Computed values

hessite (Ag2Te) by HSE06+D3 => computed bandgap energy 0.00 eV; vs experiment: band gap 0.06 eV (bulk)
monoclinic CuNb3O8 (P2_1/c) by BLYP => ΔEf -2.50 eV per atom
C14 ScFe2 by PBE+D3 => magnetic moment per atom 0.83 μB per atom; vs experiment: net moment 0.773 μB/atom (at 4 K, from magnetisation isotherms, on a powder)
rock-salt NiO by r2SCAN+U (remark: in its own antiferromagnetic order) => magnetic moment per atom 0.00 μB per atom
full-Heusler Pd2HfGa by HSE06 => length of lattice vector a 6.387 angstrom
triclinic La4Cu6MnS10 (P-1) by r2SCAN+D3 (remark: D3 may have made this false) => ΔEf -1.45 eV per atom
cubic KNbO3 (Pm-3m) by LDA => ΔEf -2.88 eV per atom; vs experiment: KNbO3 (orthorhombic perovskite, Amm2): formation enthalpy -1336 kJ/mol (powder, 298 K, oxide melt solution calorimetry with thermochemical cycle)
gaspéite (NiCO3) by PBEsol => ΔEf -1.16 eV per atom; vs experiment: formation enthalpy -685.5 kJ/mol (298 K)
hexagonal AlTi4N3 (P6_3/mmc) by r2SCAN+D4 (remark: without LO-TO splitting) => highest phonon wavenumber at q = 0 (without LO–TO splitting) 620 cm-1; vs experiment: highest zone-centre phonon 592 cm⁻¹ (300 K, Raman scattering)
orthorhombic RhGe (Pnma) by PBE+D3 => ΔEf -0.58 eV per atom; vs experiment: formation enthalpy -110 kJ/mol (by direct synthesis calorimetry)
full-Heusler Ru2VSi by PET-OMat (a learned potential that was trained on PBE), at its own relaxed structure and not DFT's => atomic volume 13.1 Å³/atom
cubic perovskite KNiF3 by AM05 => length of lattice vector a 4.001 angstrom; vs experiment: a = 4.013 Å (perovskite, cubic or pseudocubic cell)
monoclinic KSb5S8 (Pc), at the r2SCAN+rVV10 geometry by DD-r2SCANH with r2SCAN's spin-orbit coupling => computed bandgap energy 2.27 eV; vs experiment: optical gap 1.82 eV (crystalline)
cubic Co3Al2Si3O12 (Ia-3d) by revTPSS => atomic volume 9.4 Å³/atom; vs experiment: volume 9.40 Å³/atom (diffraction)
monoclinic KYbSiS4 (P2_1) by r2SCANh => length of lattice vector a 6.364 angstrom, unit cell dimension b 6.589 angstrom, unit-cell parameter c 8.543 angstrom, angle between the a and c axes 107.30 °; vs experiment: a = 6.316, b = 6.557, c = 8.571 Å (single crystal, 298 K, single-crystal X-ray diffraction, on the paper's own axes)
rhombohedral Sb2Te3, at the r2SCAN+rVV10 geometry by HSE06 => computed bandgap energy 0.43 eV; vs experiment: band gap 0.3 eV (rhombohedral)
tetragonal CeRhIn5 (P4/mmm) by RPBE => ΔEf -0.43 eV per atom
beta-GaS (P63/mmc) by PBE+D3 => elastic stiffness constant C33 38.9 GPa, elastic stiffness constant C44 9.5 GPa, elastic stiffness constant C66 41.4 GPa; vs experiment: C33 35.8 GPa (β, single crystal, Brillouin scattering), C44 9.96 GPa, C66 44.3 GPa (Brillouin scattering by Polian et al.)
orthorhombic CaGeO3 perovskite by r2SCAN+rVV10 => elastic stiffness constant C33 354 GPa, elastic stiffness constant C44 136 GPa, elastic stiffness constant C66 151 GPa
rock-salt RbF (Fm-3m) by revPBE+D3 => length of lattice vector a 5.751 angstrom; vs experiment: a = 5.64 Å (298 K)
mohite (Cu2SnS3) by r2SCAN => ΔEf -0.43 eV per atom; vs experiment: formation enthalpy -264 kJ/mol (from its formation enthalpy from sulphides)
scheelite-type SrWO4, with r2SCAN cell and atomic positions by G0W0 from r2SCAN => computed bandgap energy 7.08 eV
inverse spinel Fe3O4 by optB88-vdW => ΔEf -1.49 eV per atom; vs experiment: formation enthalpy -1120 kJ/mol, or -1.66 eV/atom (298 K, thermochemical tables)
monoclinic KLuW2O8 by PBE+U (remark: without LO-TO splitting) => highest phonon wavenumber at q = 0 (without LO–TO splitting) 903 cm-1